Formula, Symmetry, System, Theory, Remark, Result, experimental value
pyrite copper disulphide, -, started as P21, PBE+D3(BJ), -, volume 15.7 Å^3/atom, volume 16.17 Å³/atom (diffraction)
In3SbBi2, Pmm2, +2% biaxial strain in the (001) plane, GGA-PBEsol, -, a-axis length 4.900 Å; cell length b 14.99 Å; unit-cell parameter c 4.745 Å; density 8.425 g/cm3; mean NN distance 3.072 Å; min. Sb–1NN distance 3.042 Å, -
tetragonal PbTiO3, P4mm, -, PET-OMat-S (machine-learned potential), doubtful: it relaxed to a cell whose proportions differ from the given one's by over 8%, volume 14.0 Å^3/atom, "volume 12.67 Å³/atom (158 K, diffraction)"
HfSnO4, Cmmm, -1.5% uniaxial strain along [010], GGA-PBE, -, volume 12.5 Å^3/atom, -
WTe2, -, "sheet, +0.5% biaxial strain in its plane", Stillinger-Weber (force field), -, E_strain 0.589 meV per atom; average in-plane stress (tensile positive) 0.507 N/m, -
Co2ZrSi2, I4/mmm, -1.5% uniaxial strain along [001], GGA-PBEsol, -, a-axis length 3.726 Å; unit-cell parameter c 9.463 Å; density 6.705 g/cm3; mean NN distance 2.352 Å; min. Zr–1NN distance 2.878 Å; largest Zr–ligand distance in the first coordination shell 3.011 Å, -
GaAlAsSb, Pmm2, -, GGA-PBEsol, -, a-axis length 4.179 Å; cell length b 4.179 Å; unit-cell parameter c 5.912 Å; density 4.718 g/cm3; mean NN distance 2.526 Å, -
LaPb2, P6/mmm, -, GGA-PBE, -, volume 32.7 Å^3/atom, -
ScAl3O6, R3, -, GGA-PBE, doubtful: it includes the strain energy of another functional's geometry, ΔHf -3.05 eV/atom, -
TiSn2SiO8, C2/m, -, GGA-PBE, doubtful, me* 1.78 mₑ, -
KAg3Se2, C2/m, "+2.4% biaxial strain in the (010) plane, other dimensions held", GGA-PBEsol, -, mean NN distance 2.750 Å; min. Se–1NN distance 2.593 Å; largest Se–ligand distance in the first coordination shell 2.747 Å, -
NaGaSSe, -, sheet, GGA-PBEsol, -, average DOS within approximately ±0.2 eV of the Fermi level 1.432 states/eV per atom, -
calcium nitride chloride, P-3m1, -, SevenNet-0+D3(BJ) (machine-learned potential), -, volume 18.8 Å^3/atom, -
cubic titania, Fm-3m, -, GGA-PBEsol, -, ΔHf -2.90 eV/atom, TiO2 (phase not stated): formation enthalpy -944.7 kJ/mol (298 K)
fcc La, Fm-3m, -, GGA-PBE, -, average DOS within approximately ±0.2 eV of the Fermi level 1.938 states/eV per atom; ⟨vF⟩ 3.950 10⁵ m/s; G_VRH 15.30 GPa; Hill-averaged Young's modulus 38.15 GPa; C11 38.64 GPa; C12 18.29 GPa, "C11 34.5 GPa (fcc, single crystal, 298 K, metastable fcc phase), C12 20.4 GPa (fcc, single crystal, 298 K, metastable fcc phase); La (P63/mmc): shear modulus 15 GPa (298 K); La (dhcp, P63/mmc): Young's modulus 38 GPa"
rock-salt tantalum monocarbide, -, -, optB88-vdW, -, average DOS within approximately ±0.2 eV of the Fermi level 0.321 states/eV per atom; ⟨vF⟩ 9.484 10⁵ m/s, -
HfGeN2, P4/mmm, -, r²SCAN, doubtful: it includes the strain energy of another functional's geometry, ΔHf -0.62 eV/atom, -
TaSi2, I4/mmm, -, GGA-PBEsol, -, average DOS within approximately ±0.2 eV of the Fermi level 0.279 states/eV per atom, -
hafnium orthosilicate, P21/c, -, r²SCAN, -, hole conductivity effective mass (directional harmonic mean) 2.031 mₑ, -
Sr2TiHfO6, P4/mmm, -, GGA-PBE, -, a-axis length 4.055 Å; unit-cell parameter c 8.043 Å; density 6.248 g/cm3; mean NN distance 2.149 Å; min. Sr–1NN distance 2.785 Å; largest Sr–ligand distance in the first coordination shell 2.928 Å, -
AuCuSn8, C222, -0.5% uniaxial strain along [010], GGA-PBE, "doubtful: the k-mesh, or the interpolation on it, may be too coarse", E_strain 0.150 meV per atom; applied uniaxial stress (σ > 0 for tension) -0.305 GPa, -
In2Al2NAs3, Pm, -1.2% uniaxial strain along [100], SevenNet-0 (machine-learned potential), -, E_strain 0.323 meV per atom; applied uniaxial stress (σ > 0 for tension) -0.398 GPa, -
Ag2ZnPbS4, I-42m, +1.2% biaxial strain in the (100) plane, GGA-PBE, -, unit-cell parameter c 12.15 Å; density 5.224 g/cm3; mean NN distance 2.450 Å; min. S–1NN distance 2.380 Å; largest S–ligand distance in the first coordination shell 2.609 Å; εzz (z normal to the (100) plane) -1.774 %, -
PbZn2Ge2, I4/mmm, -, GGA-PBEsol, -, ΔHf 0.11 eV/atom, -